At the GGA-PBE level, tetragonal Pt₂Ti₂SiGe (P4̄m2, No. 115) (-1.2% [100] uniaxial strain) shows a volume of 17.4 Å^3/atom.
At the r²SCAN level, tetragonal distrontium iridium tetroxide (I4/mmm, No. 139) shows a volume of 14.0 Å^3/atom. Experiment gives Sr2IrO4 (I41/acd) a volume of 13.89 Å³/atom (diffraction).
At the SevenNet-l3i5 (machine-learned potential) level, tetragonal SnMgPb₃S₅ (I4mm, No. 107) (+1% isotropic strain within the (100) plane) shows a volume of 25.6 Å^3/atom.
According to SCAN, tetragonal ordered AlAs₀.₅P₀.₅ (P4̄m2, No. 115) has a volume of 21.6 Å^3/atom.
According to GGA-PBEsol, hexagonal MoMg₂N₂F (P6̄m2, No. 187) has a volume of 11.3 Å^3/atom.
According to GGA-PBEsol, LaBiScAlO6 (I-4) has a volume of 11.8 Å^3/atom.
At the GGA-PBE level, sulvanite-type copper tantalum selenide (-1% [111] uniaxial strain) shows a volume of 23.3 Å^3/atom.
At the GGA-PBEsol level, CaPbHf2O6 (Amm2) shows a volume of 13.4 Å^3/atom.